Simulation summary

AgPdSbSe3 [P212121] by r2SCAN+rVV10 => V/N 23.6 Å³ per atom
LaCu2In5 [Immm] by r2SCAN => V/N 22.3 Å³ per atom
Cs$_{4}$Ni$_{3}$O$_{6}$ [P-1, triclinic] by r2SCAN+U => V/N 20.1 Å³ per atom
ZnSnF4 [P-1] by r2SCAN => V/N 13.6 Å³ per atom
Zn2InVO6 [C2/c] by r2SCAN => V/N 12.3 Å³ per atom
Ca$_{2}$NiIr$_{3}$Si$_{4}$ [P-4m2, tetragonal] by r2SCAN => V/N 16.4 Å³ per atom
Zr$_{3}$Zn$_{3}$Ga$_{2}$ [Cmcm, orthorhombic] by r2SCAN => V/N 17.6 Å³ per atom
Y3Ni2Si4 [C2/m] by r2SCAN => V/N 18.4 Å³ per atom
Rb$_{2}$CrI$_{4}$ [I4/mmm, tetragonal] by r2SCAN+U+rVV10 => V/N 41.4 Å³ per atom
antiperovskite Mn$_{3}$PtN by r2SCAN => V/N 12.7 Å³ per atom; vs measured: volume = 12.53 Å³/atom (diffraction)
Na$_{2}$CoCuH$_{6}$ [P-3m1, trigonal] by r2SCAN => V/N 10.1 Å³ per atom
PdSnSe [Pca2$_{1}$, orthorhombic] by r2SCAN => V/N 21.1 Å³ per atom
Y$_{4}$Pt$_{5}$Zn [C2/m, monoclinic] by r2SCAN => V/N 20.4 Å³ per atom
Hf$_{3}$Ru$_{4}$Sn [Pmmm, orthorhombic] by r2SCAN => V/N 16.7 Å³ per atom
BiTeI [P6$_{3}$mc, hexagonal] by r2SCAN+rVV10 => V/N 38.5 Å³ per atom
LaNi$_{5}$Si$_{3}$ [Cmcm, orthorhombic] by r2SCAN => V/N 13.9 Å³ per atom
Y$_{6}$GaAl$_{5}$ [Cmmm, orthorhombic] by r2SCAN => V/N 23.2 Å³ per atom
Pd$_{4}$InSi [Pnma, orthorhombic] by r2SCAN => V/N 15.7 Å³ per atom
K$_{2}$CaVF$_{6}$ [Fm-3m, cubic] by r2SCAN+U => V/N 15.6 Å³ per atom
Li$_{2}$AuGa [F-43m, cubic] by r2SCAN => V/N 14.7 Å³ per atom; vs measured: volume = 14.81 Å³/atom (diffraction)
Tl$_{2}$Ba$_{3}$SrCu$_{2}$HgO$_{10}$ [I4mm, tetragonal] by r2SCAN+U => V/N 16.6 Å³ per atom
LaAgGaAl$_{2}$ [Imm2, orthorhombic] by r2SCAN => V/N 20.8 Å³ per atom
ordered BaGe$_{0.5}$Si$_{0.5}$ [Amm2, orthorhombic] by r2SCAN => V/N 32.3 Å³ per atom
Zr$_{6}$BP$_{2}$ [P-62m, hexagonal] by r2SCAN => V/N 18.0 Å³ per atom